SiC (space group P3m1, no. 156) by GFN1-xTB (tight binding) (remark: without LO-TO splitting) → highest zone-center phonon frequency 765 cm-1; vs lab value: SiC (3C (zinc blende), F-43m): highest zone-centre phonon 797.5 cm⁻¹ (292 K, FTIR reflectance)
BaVN3 (space group Cmcm) by r2SCAN meta-GGA (remark: without LO-TO splitting) → highest zone-center phonon frequency 1151 cm-1
NbTi3Sb2P2 (space group P3m1, no. 156), +3% uniaxial deformation along [0001], cell otherwise fixed by r2SCAN meta-GGA (remark: without LO-TO splitting) → highest zone-center phonon frequency 399 cm-1
PdSe2Br6 (space group P-1), at 4 GPa by r2SCAN+D3(BJ) (remark: without LO-TO splitting) → highest zone-center phonon frequency 289 cm-1
Zn2Hg4Se5Te (space group P3m1, no. 156), (10-10) plane strained biaxially by +3%, remaining dimensions unchanged by DFT (PBEsol) (remark: without LO-TO splitting) → highest zone-center phonon frequency 196 cm-1
MnOsAl (space group P4/nmm, no. 129), +2% [100] uniaxial strain by r2SCAN meta-GGA (remark: without LO-TO splitting) → highest zone-center phonon frequency 391 cm-1
Ta3MoAl2C2 (space group P3m1) by DFT (PBEsol) (remark: without LO-TO splitting) → highest zone-center phonon frequency 682 cm-1
Sc2CuAgSe4 (space group Cm, no. 8) by DFT (PBEsol) (remark: without LO-TO splitting) → highest zone-center phonon frequency 269 cm-1
MgLaCuGa (space group F-43m, no. 216) by DFT (PBEsol) (remark: without LO-TO splitting) → highest zone-center phonon frequency 203 cm-1
MoNi3 (space group Pm-3n) by HSE06 hybrid DFT (remark: without LO-TO splitting) → highest zone-center phonon frequency 408 cm-1
CdZn4S3Te2 (space group R3m), -0.75% biaxial strain in the (11-20) plane by PET-OMAD-S (machine-learned potential) (remark: without LO-TO splitting) → highest zone-center phonon frequency 329 cm-1
kesterite-type Cu2ZnSnSe4 by DFT (PBEsol) (remark: without LO-TO splitting) → highest zone-center phonon frequency 222 cm-1; vs lab value: highest zone-centre phonon 236 cm⁻¹ (powder, Raman)